Computed values

Q: What does PBEsol give for CsCl-type PdIn (-1.5% uniaxial strain along [001])?
A: The volume is 17 Å³ per atom.

Q: What does PBE give for C15 HfNi2 (Fd-3m)?
A: The volume is 14 Å³ per atom.
Measurements on it find a volume of 13.72 Å³/atom (diffraction).

Task: estimate the SevenNet-l3i5+D3(BJ) (machine-learned potential) result for SnSiO4 (P21) (+1% biaxial strain in the (010) plane).
Answer: volume 15 Å³ per atom

Q: What does revPBE give for In (Cmce)?
A: The volume is 31 Å³ per atom.
Measurements on In (I4/mmm) find a volume of 26.14 Å³/atom (diffraction).

Task: estimate the r2SCAN result for CsAgO (I4/mmm).
Answer: volume 27 Å³ per atom
In experiments on CsAgO (I4/mmm), the volume is 26.96 Å³/atom (diffraction).

Task: estimate the PBE result for Pb2SnTiO6 (Pmm2).
Answer: volume 14 Å³ per atom

Q: What does PET-OMAD-S (machine-learned potential) give for SnSi2Ge3 (I-4m2) (+3% biaxial strain in the (001) plane)?
A: The volume is 24 Å³ per atom.

Q: What does MACE-MPA-0+D3(BJ) (machine-learned potential) give for SnGe2SiO8 (Cmm2) (-2% biaxial strain in the (001) plane)?
A: The volume is 10 Å³ per atom.

Task: estimate the PBEsol result for ordered Ta0.6Nb0.4C (C2/m) (-1% biaxial strain in the (001) plane).
Answer: volume 11 Å³ per atom

Task: estimate the PBEsol result for Co3NiAl4 (R3).
Answer: volume 12 Å³ per atom

Task: estimate the PBE result for ordered Cd0.5Zn0.5Te (P3m1).
Answer: volume 33 Å³ per atom

Q: What does PBEsol give for Li2CaMgAsPO8 (P3)?
A: The volume is 11 Å³ per atom.

Task: estimate the PBEsol result for tetragonal SrTiO3 (I4/mcm).
Answer: volume 12 Å³ per atom
As measured, SrTiO3 (I4/mcm) has a volume of 11.84 Å³/atom (diffraction).

Q: What does PBEsol give for SiPd (P63/mmc)?
A: The volume is 15 Å³ per atom.
In the lab, SiPd (Pnma) shows a volume of 14.65 Å³/atom (diffraction).

Task: estimate the SevenNet-0+D3(BJ) (machine-learned potential) result for Mg2Cd2Se3Te (P3m1).
Answer: volume 29 Å³ per atom

Task: estimate the PBE result for YMnAs (Cmcm).
Answer: volume 20 Å³ per atom

Task: estimate the PET-OMat-S (machine-learned potential) result for TiNbN2 (P4/mmm).
Answer: volume 10 Å³ per atom

Task: estimate the LDA result for B6P (R-3m).
Answer: volume 8 Å³ per atom

Q: What does LAK give for Si2CGe (P-4m2)?
A: The volume is 16 Å³ per atom.

Task: estimate the PBEsol result for TaNbP2 (Imm2).
Answer: volume 16 Å³ per atom

Task: estimate the rev-vdW-DF2 result for HBr phase III (Cmc21).
Answer: volume 22 Å³ per atom
Measurements on HBr (Cmc21) find a volume of 23.36 Å³/atom (diffraction).

Q: What does LDA give for TiSnS2Se2 (P3m1)?
A: The volume is 22 Å³ per atom.

Q: What does PET-OMAD-S (machine-learned potential) give for Al3P2As (P3m1) (-1.2% biaxial strain in the (0001) plane)?
A: The volume is 21 Å³ per atom.

Task: estimate the PET-OMAD-S (machine-learned potential) result for Ag3Cu3Sn2 (Pmm2).
Answer: volume 16 Å³ per atom